{"compound": "SiSe₂", "space_group": "Ibam, orthorhombic", "system": "under uniaxial strain of -1.2% in the [001] direction", "method": "PET-OMAD-S+D3(BJ) (machine-learned potential)", "energy relative to the unstrained structure [meV per atom]": 1.163, "longitudinal stress in uniaxial tension (+) or compression (−) [GPa]": -1.081}
{"compound": "BaHgPbSe₃", "space_group": "P6̄, hexagonal", "method": "GGA-PBEsol", "remark": "doubtful: it includes the strain energy of another functional's geometry", "enthalpy of formation [eV/atom]": -0.4}
{"compound": "SnSi₇C₈", "space_group": "P3m1, trigonal", "method": "GGA-PBE", "calculated band-gap energy [eV]": 0.6}
{"compound": "In₃SbP₂", "space_group": "I4̄m2, tetragonal", "system": "(110) in-plane biaxial strain of -1.5%, no out-of-plane cell relaxation", "method": "r²SCAN", "energy relative to the unstrained structure [meV per atom]": 5.387, "average in-plane stress (σ_xx + σ_yy)/2 (tensile > 0) [GPa]": -2.072}
{"compound": "Ge₅C₃", "space_group": "Pmm2, orthorhombic", "method": "GGA-PBEsol", "cell parameter a [Å]": 3.335, "b-axis lattice constant [Å]": 6.967, "unit-cell edge length c [Å]": 4.844, "ρ [g/cm^3]": 5.891, "average distance from each atom to its closest neighbor [Å]": 2.049}
{"compound": "BaSb2", "space_group": "C2/m", "method": "SCAN", "remark": "doubtful: it includes the strain energy of another functional's geometry", "enthalpy of formation [eV/atom]": -0.8}
{"compound": "Cu₂CdSiO₄", "space_group": "P3̄m1, trigonal", "system": "keeping the Cu₂ZnSiO₄ lattice", "method": "GGA-PBEsol", "magnetic moment per atom [μB/atom]": 0.0}
{"compound": "Pd4GeSi3", "space_group": "R3", "system": "on the lattice of Co4GeSi3", "method": "GGA-PBE", "density of states within about 0.2 eV of the Fermi energy [states/eV per atom]": 0.256}
{"compound": "ZrPtS₂Se₂", "system": "sheet", "method": "r²SCAN", "average distance from each atom to its closest neighbor [Å]": 2.470, "thickness between the outermost atoms [Å]": 3.187, "cell parameter a [Å]": 3.675, "b-axis lattice constant [Å]": 6.104, "average of the 6 shortest interatomic distances from the Zr site [Å]": 2.631}
{"compound": "AuGaAl", "space_group": "F-43m", "system": "+4.5% biaxial strain in the (001) plane", "method": "WC", "volume per atom [A^3/atom]": 19}
{"compound": "Hg4SeTe3", "space_group": "R3m", "system": "-3% biaxial strain in the (0001) plane", "method": "GGA-PBEsol", "strain along the (0001) plane normal [%]": 2.610}
{"compound": "Sn₄S₅Se₃", "space_group": "P3m1, trigonal", "system": "(0001) biaxial strain, ε = +1%", "method": "PBE+D3(BJ)", "cell parameter a [Å]": 3.763, "unit-cell edge length c [Å]": 23.39, "ρ [g/cm^3]": 5.047, "average distance from each atom to its closest neighbor [Å]": 2.641, "smallest first-neighbour distance of selenium [Å]": 2.700, "distance from Se to its farthest first-shell neighbor [Å]": 2.708}
{"compound": "AgSbPCl", "space_group": "Amm2", "method": "PBE+D2", "density of states within about 0.2 eV of the Fermi energy [states/eV per atom]": 0.194}
{"compound": "Ge₄Si", "space_group": "C2/m, monoclinic", "system": "(100) in-plane biaxial strain of +1.6%, no out-of-plane cell relaxation", "method": "GFN1-xTB (tight binding)", "calculated E_g (direct) [eV]": 0.403, "observed": "Si0.2Ge0.8 (hexagonal (lonsdaleite, 2H) random alloy, P63/mmc): band gap = 0.57 eV (nanostructure, 4 K, photoluminescence)"}
{"compound": "BiSbTe3", "system": "sheet, +0.75% uniaxial strain in its plane, at right angles to a shortest lattice vector", "method": "DFT-LDA", "E_vac − E_CBM [eV]": 3.9}
{"compound": "TiRuO4", "space_group": "P-421m", "method": "r²SCAN", "softest optical mode frequency at q = 0 (negative if unstable) [1/cm]": 105.6}
{"compound": "Zn7S2Se5", "space_group": "R3m", "system": "+1.5% uniaxial strain along [0001]", "method": "GGA-PBE", "cell parameter a [Å]": 3.984, "unit-cell edge length c [Å]": 69.60, "ρ [g/cm^3]": 4.772, "average distance from each atom to its closest neighbor [Å]": 2.438, "smallest first-neighbour distance of zinc [Å]": 2.375, "distance from Zn to its farthest first-shell neighbor [Å]": 2.505}
{"compound": "K₅Sr₂Bi₃", "space_group": "I4/mmm, tetragonal", "method": "r²SCAN", "remark": "doubtful", "m_h* (harmonic average over directions) [m0]": 0.452}
{"compound": "TaWS₂Se₂", "system": "sheet", "method": "GGA-PBEsol", "average distance from each atom to its closest neighbor [Å]": 2.457, "thickness between the outermost atoms [Å]": 3.239, "cell parameter a [Å]": 3.294, "b-axis lattice constant [Å]": 5.718, "average of the 6 shortest interatomic distances from the Ta site [Å]": 2.506}
{"compound": "GeSnO₂", "space_group": "P4mm, tetragonal", "method": "rev-vdW-DF2", "remark": "without LO-TO splitting", "highest Γ-point phonon frequency [1/cm]": 462}
{"compound": "hexagonal GaS", "system": "initially P63/mmc", "method": "PBE+D3(BJ)", "volume per atom [A^3/atom]": 21, "observed": "volume = 21.57 Å³/atom (diffraction)"}
{"compound": "TiSiC2", "space_group": "P3m1", "system": "+1% biaxial strain in the (0001) plane", "method": "DFT-LDA", "softest optical mode frequency at q = 0 (negative if unstable) [1/cm]": 212.9}
{"compound": "NaLiTa2Se6", "space_group": "R32", "method": "SevenNet-l3i5+D3(BJ) (machine-learned potential)", "volume per atom [A^3/atom]": 23}
{"compound": "β-GaN", "method": "GGA-PBE", "bulk modulus B_0 [GPa]": 172, "observed": "GaN (wurtzite, P63mc): bulk modulus = 187 GPa (bulk material, high-pressure X-ray diffraction)"}